Simulation summary

- B1 InN: strained cells' levels (r²SCAN, without spin-orbit coupling) deformation potential constant E_1 for electrons 7.1 eV
- defect chalcopyrite ZnGa2Te4: AFQMC on the volume (with the RPA's size correction) volume from auxiliary-field quantum Monte Carlo 30.14 Å3/atom, ΔV/V (AFQMC − DFT) 0.2 %, bulk modulus from auxiliary-field quantum Monte Carlo 38 GPa [experimental value: ZnGa2Te4 (alloy, I-42m): bulk modulus 39.8 GPa (295 K, diamond-anvil X-ray diffraction to 12.1 GPa)]
- Bi8Se3 [R-3m]: Meep, on r²SCAN+D4 polarization extinction ratio (PER) of the wire grid at 193 nm 4.1 dB, wire grid polarizer transmission (193 nm) 17 %
- Tl2TiO3 [Pnma]: HSE06 calculated direct gap E_g^dir 2.86 eV